Simulation summary

ThTe2I2 (space group C2/m), sheet, 1 layer / rVV10 / E_vac − E_VBM: 5.62 eV
ZnTe (space group F-43m), (110) surface, 4.3 Å film / PBE / E_vac − E_VBM: 5.26 eV [experiment: ionisation energy 5.75 eV ((110) face)]
rock-salt lithium chloride, (001) face, 12.8 Å film / HSE06@PBE / E_vac − E_VBM: 8.02 eV
ordered Mg0.25Zn0.75O (space group #156), (11-20) face, 4.9 Å film / r²SCAN / E_vac − E_VBM: 6.01 eV